Calculated properties

Formula, Symmetry, Case, Theory, Result, measured
MgPt4SnY4, #127, -, r2SCAN, ΔEf -1.16 eV atom⁻¹, -
B2CoFe5, #140, -, r2SCAN, net spin moment 1.78 μ_B/atom, -
CuLi2N, #164, -, HSE06, calculated minimum vertical gap between the valence and conduction bands 0.96 eV, -
alpha-Al2O3, R-3c, -, DD-r²SCANH, calculated band gap 10.23 eV, band gap 8.8 eV
Li2MgO4Si, #82, -, AFQMC on cohesion (with the RPA's size correction), AFQMC cohesive energy 5.43 eV atom⁻¹; fraction of the cohesive energy due to electron correlation 30 %, -
α-TiCl3, R-3, -, r²SCAN+rVV10, density 2.73 g/cm3; ΔE vs. competing phases -80 meV/atom; cohesion energy 4.20 eV atom⁻¹, "density 2.66 g/cm³ (α, 293 K, pycnometry); TiCl3 (phase not stated): cohesive energy 3.93 eV per atom (heats of formation)"
ordered SrSe0.5S0.5, #166, -, r²SCAN+rVV10, density 4.13 g/cm3; ΔE vs. competing phases 6 meV/atom; cohesion energy 4.85 eV atom⁻¹, -
IrZn, #194, -, r2SCAN, atomic volume 13.9 Å3/atom, -
Ba3FeO5, #62, -, r²SCAN+U, largest atom-resolved magnetic moment 3.06 Bohr magnetons; magnetization 0.00 T; magnetic energy difference ΔE = E_other − EFM (lowest-energy other order) -2 meV per magnetic atom, -
AlTc3, #123, -, r2SCAN, net spin moment 0.00 μ_B/atom, -
Na2S2Zn, #72, -, PBE, shear modulus G 13.5 GPa; modulus of elasticity 35 GPa, -
Np2Zr3Si4, P21, -, r2SCAN, largest atom-resolved magnetic moment 3.68 Bohr magnetons; magnetization 0.61 T; absolute DOS spin polarization at EF 3 %; magnetic energy difference ΔE = E_other − EFM (lowest-energy other order) 22 meV per magnetic atom, -
F6NaRe, #225, -, r2SCAN, largest atom-resolved magnetic moment 0.91 Bohr magnetons; magnetization 0.00 T; magnetic energy difference ΔE = E_other − EFM (lowest-energy other order) -1 meV per magnetic atom, -
B2C2Ce, #127, -, PBE, atomic volume 10.9 Å3/atom, volume 11.22 Å³/atom (diffraction)
AgCl2Rb, #129, -, "HSE06, on r²SCAN+rVV10's cells", linear pressure coefficient of Eg from HSE06 116 meV per GPa; HSE06 bandgap deformation potential dE_g/dlnV -2.57 eV, -
LiSc2NbO6, Pmn21, -, HSE06, calculated band gap 4.97 eV, -
CoCrO2(OH)2, Pmc21, -, r²SCAN+U+rVV10, calculated minimum vertical gap between the valence and conduction bands 1.68 eV, -
CoMnFeOsO6, R3, -, r²SCAN+U, largest atom-resolved magnetic moment 4.09 Bohr magnetons; magnetization 0.00 T; magnetic energy difference ΔE = E_other − EFM (lowest-energy other order) -18 meV per magnetic atom, -
CrF3, #148, -, r²SCAN+U, calculated band gap 3.58 eV, -
Cl4CuGa, #112, -, r²SCAN+rVV10, net spin moment 0.00 μ_B/atom, -
B4MnO7, #216, -, r2SCAN, density 3.37 g/cm3; cohesion energy 6.27 eV atom⁻¹, -
PSe3Sr, #14, -, PBE, ΔEf -0.97 eV atom⁻¹, -
CdO12V6Zn2, #82, -, r²SCAN+U, calculated band gap 1.36 eV, -
Cs5AuSe2, P4/nmm, -, HSE06, calculated minimum vertical gap between the valence and conduction bands 2.47 eV, -
F4Np, #97, -, r2SCAN, atomic volume 13.8 Å3/atom, -
NdO3RbZn, #12, -, r2SCAN, ΔEf -2.33 eV atom⁻¹, -
AlCe2Si3, #44, -, r2SCAN, calculated band gap 0.00 eV, -
B2CaH8, #152, compare: structure, RPBE, V_RPBE 15.83 Å3/atom; RPBE formation energy -0.325 eV atom⁻¹, -
BeN2, P63/m, -, r²SCAN+rVV10, density 2.20 g/cm3; ΔE vs. competing phases 363 meV/atom; cohesion energy 4.85 eV atom⁻¹, -
Co3Nb3Sb4, #220, -, r²SCAN+rVV10, density 9.13 g/cm3; ΔE vs. competing phases 234 meV/atom; cohesion energy 4.78 eV atom⁻¹, -
CdHgN8P4, #5, -, r2SCAN, ΔEf -0.32 eV atom⁻¹, -
BaN4P2, #46, -, PBE, ΔEf -0.82 eV atom⁻¹, -